Crystal, Symmetry, System, expt., Method, Mean atomic volume [Å3/atom]
Ge3SiTe5, P31m, -, -, r2SCAN+rVV10, 28.6
Ir2OsO6, Pbcn, -, -, r²SCAN, 10.6
Ba4Y2Ti4O15, R3, -, -, r²SCAN, 13.3
V3CrNi8, #69, -, -, GGA-PBEsol, 10.9
YNiB, #194, no spin, -, r²SCAN, 14.7
Pt2O3, Cmmm, -, -, r²SCAN, 11.9
ZrMnP2S, #65, -, -, r2SCAN+rVV10, 16.2
SnSi2O5, I41/amd, -, -, r2SCAN+rVV10, 12.5
VS3, #11, -, -, r2SCAN+rVV10, 17.8
Co4Si3, #148, -, -, r²SCAN, 10.5
Au2WSiTe5, #2, -, -, r2SCAN+rVV10, 28.2
ZnSbCl7, R3m, -, -, r2SCAN+rVV10, 28.5
Ta7Si, #229, -, -, r²SCAN, 17.3
YMoN2, #62, -, -, r²SCAN, 12.0
Ti4Ta5Zn4Sn6Ge2, #127, -, -, r²SCAN, 18.3
PdTiO4, #109, -, -, r2SCANh, 10.4
Zn3In2N4, #194, -, -, r²SCAN, 13.5
Fe4Ni3PtSi16, #123, -, -, GGA-PBEsol, 13.1
Ti2WO7, #14, no spin, -, r2SCAN+rVV10, 10.9
ZnHfO3, #148, -, -, r²SCAN, 11.5
Fe3Co2Si3, #122, -, -, r²SCAN, 10.5
Sr2Cu(PO4)2, #12, -, -, r2SCAN+U, 14.2
LaHfO, #147, -, -, r²SCAN, 19.8
RhZn3As3, Cmc21, no spin, -, r2SCAN+rVV10, 18.5
Ga3S4, P21/c, -, -, r2SCAN+rVV10, 22.7
β-gallium(III) oxide, -, -, "volume = 10.44 Å³/atom (273 K, diffraction)", r²SCAN, 10.5
Tl4Ca3O9, #8, -, -, r²SCAN, 14.0
RhTi4N3, #194, -, -, r²SCAN, 10.9
FeGa2Sn, #129, -, -, r²SCAN, 18.1
La2BiNiO6, #2, -, -, r2SCAN+U+rVV10, 13.9
TiTaN3, #161, -, -, r²SCAN, 11.0
Ni2CoTe2, #166, -, -, r²SCAN, 17.6